Calculated properties

1. ordered Mg0.75Cd0.125Zn0.125Se in Cmmm: DFT (LDA) calculated E_gap 0.2 eV
2. LiZn in P4/mmm: PET-OMat-S (machine-learned potential) (remark: doubtful) formation energy from the elements -0.2 eV atom⁻¹
3. As2PbS4 in Pnma, -2.25% axial strain in the [001] direction: DFT-PBE length of lattice vector a 9.592 Å, lattice parameter b 3.764 Å, unit-cell edge length c 18.16 Å, ρ 4.917 g/cm³, mean nearest-neighbor separation 2.425 Å, distance from arsenic to the closest atom in its first coordination shell 2.276 Å; vs experiment: As2PbS4 (Pnma): a = 7.89, b = 4.19, c = 19.62 Å (diffraction, on the paper's own axes); unstrained As2PbS4 (sartorite, P21/c): density 5.1 g/cm³ (directly measured, natural mineral)
4. RhY2Zn in P4/mmm, -1.5% biaxial strain parallel to (001): DFT-PBEsol DOS within ~0.2 eV of E_F 0.702 states/eV per atom
5. CuGaO2 in P3m1: PW91 (remark: doubtful: it includes the strain energy of another functional's geometry) formation energy from the elements -1.0 eV atom⁻¹
6. Ca2TiSnO6 in P4/mmm: DFT (r2SCAN) calculated E_gap 2.3 eV
7. Fe2K5O6V in I-42d: PBE+U formation energy from the elements -1.7 eV atom⁻¹
8. titanium orthosilicate in P2, +3% biaxial strain parallel to (100): DFT-PBEsol (remark: doubtful) electron effective mass 5.49 m0